Calculated properties

With PET-MAD-S 1.6 (machine-learned potential), we obtain for Ga2 N1 P1 (space group P-4m2) ([100] axis strained uniaxially by -3.6%) (remark: without LO-TO splitting) a top zone-centre optical mode of 532 cm-1.
Calculations on ordered In0.25Ga0.25Al0.5N (space group P-42m) with PET-OMAD-S+D3(BJ) (machine-learned potential) (remark: without LO-TO splitting) yield a top zone-centre optical mode of 684 cm-1.
Calculations on 3R-moly disulfide (space group R3m) with PBE+D3(BJ) (remark: without LO-TO splitting) yield a top zone-centre optical mode of 463 cm-1. Experiment gives MoS2 (P63/mmc) a highest zone-centre phonon of 470 cm⁻¹ (300 K, infrared reflectivity).
With PBEsol, we obtain for ordered CsO3I0.5Br0.5 (space group Cm) (-3% isotropic strain within the (001) plane) (remark: without LO-TO splitting) a top zone-centre optical mode of 784 cm-1.
With PBEsol, we obtain for CsCl-type caesium bromide (remark: without LO-TO splitting) a top zone-centre optical mode of 69 cm-1. Measurements on it find a highest zone-centre phonon of 76.39 cm⁻¹ (measured phonon dispersion).
Calculations on Ge1 Mg1 O6 Sc2 (space group P2_1/c) (at 15 GPa) with r²SCAN (remark: without LO-TO splitting) yield a top zone-centre optical mode of 766 cm-1.
Calculations on molybdenum titanium nitride (MoTiN2) (space group P4/mmm) with PBEsol (remark: without LO-TO splitting) yield a top zone-centre optical mode of 524 cm-1.
Calculations on intermetallic FeCo2Ni (space group P4/mmm) with EAM (force field) (remark: without LO-TO splitting) yield a top zone-centre optical mode of 310 cm-1.
With PBE, we obtain for Li4CoF7 (space group F-43m) (remark: without LO-TO splitting) a top zone-centre optical mode of 648 cm-1.
With PET-MAD-S 1.6 (machine-learned potential), we obtain for ordered Mg0.5Zn0.5O (space group Pmc2_1) (+1.6% axial strain along [100] at fixed cross-section) (remark: without LO-TO splitting) a top zone-centre optical mode of 546 cm-1.
With SevenNet-l3i5 (machine-learned potential), we obtain for tetragonal SiS2 (space group I-42d) (-4.5% uniaxial strain along [100]) (remark: without LO-TO splitting) a top zone-centre optical mode of 509 cm-1. As measured, unstrained SiS2 (bulk chain structure of edge-sharing tetrahedra, Ibam) has a highest zone-centre phonon of 630 cm⁻¹ (Raman).
With PET-OMAD-S (machine-learned potential), we obtain for Bi2 Ge1 Te4 (space group I-4m2) (remark: without LO-TO splitting) a top zone-centre optical mode of 110 cm-1. Experimentally, Bi2 Ge1 Te4 (R-3m) has a highest zone-centre phonon of 159.8 cm⁻¹ (single crystal, 4 K, Raman scattering).
Calculations on In3AlGa2Sb6 (space group P31m) with PBE (remark: without LO-TO splitting) yield a top zone-centre optical mode of 280 cm-1.
Calculations on ordered Ga0.5Al0.5Sb (space group Cm) with MACE-MPA-0+D3(BJ) (machine-learned potential) (remark: without LO-TO splitting) yield a top zone-centre optical mode of 305 cm-1.
With MACE-MPA-0 (machine-learned potential), we obtain for tungsten molybdenum silicide (W2MoSi6) (space group C222) (-0.75% isotropic strain within the (001) plane) (remark: without LO-TO splitting) a top zone-centre optical mode of 429 cm-1.
With MACE-MPA-0 (machine-learned potential), we obtain for Co4B3 (space group C2/c) (remark: without LO-TO splitting) a top zone-centre optical mode of 722 cm-1.